compound, space group, system, theory, remark, result, experiment
ordered SnSe0.5Te0.5, -, isolated sheet, DFT-PBE, "doubtful: the k-points may have missed a band edge, or a crossing of bands", electron effective mass 0.10 electron masses, -
GaAl2AsSb2, Pm, "+1.5% shear, axes [010] and [100]", PW91, -, hole mass (harmonic mean over directions) 0.267 m_e; energy relative to the unstrained cell 0.785 meV/atom; shear stress 0.597 GPa, -
MgZn2Te3, Imm2, +3% biaxial strain in the (001) plane, DFT-PBEsol, -, lowest optical phonon at the zone centre (negative if imaginary) 52.24 cm⁻¹, -
Sc4YAlN6, C2/m, -, SevenNet-l3i5 (machine-learned potential), -, lowest optical phonon at the zone centre (negative if imaginary) -67.79 cm⁻¹, -
W2Se3S, -, "sheet, +2% uniaxial strain along a shortest lattice vector", HSE06@PBE, -, ionization energy 5.40 eV, -
AgInBi2, Immm, +1% biaxial strain in the (001) plane, MS2, -, density of states within about 0.2 eV of the Fermi level 0.500 states/eV per atom; mean Fermi velocity 8.465 10⁵ m/s, -
Ag3Cu3Bi2, Pmm2, ε_biax = +3% in the (001) plane, DFT-PBE, -, "density of states within about 0.2 eV of the Fermi level 0.383 states/eV per atom; energy relative to the unstrained cell 3.427 meV/atom; mean in-plane stress, positive in tension 1.279 GPa", -
Si5C, I-4m2, -, Tersoff (force field), doubtful: it relaxed to a cell whose proportions differ from the given one's by over 8%, volume 16.1 Å³ per atom, -
Ir2PtNiSi4, Pm, ε_biax = -1% in the (001) plane, PET-OMat-S (machine-learned potential), -, "energy relative to the unstrained cell 2.825 meV/atom; mean in-plane stress, positive in tension -3.209 GPa", -
wurtzite LiBr, P63mc, -, PET-MAD-S 1.6 (machine-learned potential), -, volume 24.9 Å³ per atom, LiBr (Fm-3m): volume = 20.81 Å³/atom (diffraction)
ZrMoC2, R-3m, uniaxial strain ∥ [0001]: -1.2%, LAK, -, calculated band gap 0.00 eV, -
CuGe3Te4, Cmmm, -, CHGNet 0.3.0 (machine-learned potential), -, volume 25.4 Å³ per atom, -
B2 HfRu, Pm-3m, ε_biax = -1% in the (110) plane, DFT-PBEsol, -, lowest optical phonon at the zone centre (negative if imaginary) 170.3 cm⁻¹, -
YO, F-43m, "biaxially strained by +2% in the (110) plane, cell otherwise fixed", DFT-PBE, -, calculated band gap 0.00 eV, -
ScTaO4, P-4m2, -, PET-MAD-S 1.6+D3(BJ) (machine-learned potential), -, volume 10.4 Å³ per atom, -
CoAgCu2, Pmm2, uniaxial strain ∥ [001]: -1.6%, DFT-PBEsol, -, magnetic moment 0.39 μB per atom, -
H2PbMoO6, R-3, -, PET-OMAD-S (machine-learned potential), -, volume 9.4 Å³ per atom, -
AlTaO4, C2/m, uniaxial strain ∥ [010]: -2.25%, DFT-PBEsol, doubtful, electron effective mass 1.26 electron masses, -
rutile WO2, P42/mnm, -, DFT-PBEsol, -, density 10.92 g/cm³; mean distance to the nearest neighbour 1.966 Å; lattice constant c 2.675 Å, WO2 (P21/c): density = 11.05 g/cm³
rock-salt MgSe, -, -, PW91, -, shear modulus (Hill average) 43.07 GPa; Young's modulus (Hill average) 104.7 GPa; elastic constant C11 119.0 GPa; transverse speed of sound in a polycrystal 3.266 km/s; elastic Debye temperature 388.3 K, -
RhRu2Ni, P3m1, -, PET-OMat-S (machine-learned potential), -, volume 13.2 Å³ per atom, -
Ga5AlP6, P3m1, "+4.5% shear, axes [0001] and [1-100]", DFT-PBEsol, doubtful: the result may have an error that comes from the set-up or the analysis, hole mass (harmonic mean over directions) 0.235 m_e, -
TaNbB2, Amm2, -, DFT-PBEsol, -, density of states within about 0.2 eV of the Fermi level 0.221 states/eV per atom; mean Fermi velocity 6.093 10⁵ m/s, -
TlGeI3, Cmcm, -, DFT-r2SCAN, -, volume 37.3 Å³ per atom, -